- Ti2N (space group P-3m1, trigonal): r²SCAN formation energy from the elements -1.4 eV per atom; vs experiment: Ti2N (P42/mnm): formation enthalpy = -397.4 kJ/mol, or -1.373 eV/atom (handbook value quoted as experimental)
- Ba2Ir3AgSn4 (space group P-4m2, tetragonal): r²SCAN formation energy from the elements -0.4 eV per atom
- Ba2CaIr (space group Immm, orthorhombic): r2SCAN+rVV10 formation energy from the elements -0.2 eV per atom
- C6H4ClIO2S (space group P21/c, monoclinic): r2SCAN+rVV10 formation energy from the elements -0.2 eV per atom